Calculated properties

SeAsPO6F2 (No. 143) was studied in LDA, where its cell volume per atom equals 12.8 Å^3/atom.

elemental ruthenium (Ru) (No. 166) was studied in PBEsol, where its cell volume per atom equals 13.4 Å^3/atom. In experiments on Ru (P63/mmc), the volume is 13.57 Å³/atom (diffraction).

Within PET-OMat-S (machine-learned potential), La3Tl3S3TeSe2 (No. 8) is found to have a cell volume per atom of 32.3 Å^3/atom.

Tl3Ga3SeS2Te3 (P1) (at 3 GPa) was studied in PET-OMAD-S+D3(BJ) (machine-learned potential), where its cell volume per atom equals 22.6 Å^3/atom.